First-principles data

## Sb2STe2, two-dimensional crystal, +2.25% biaxial strain in its plane
PBE+D3 results
remark: without LO-TO splitting
highest-frequency Γ mode without LO–TO splitting: 208 1/cm

## orthorhombic tridymite (SiO2) in C2221
SevenNet-0 (machine-learned potential) results
volume: 15.8 Å³/atom
experiment: volume = 15.08 Å³/atom (diffraction)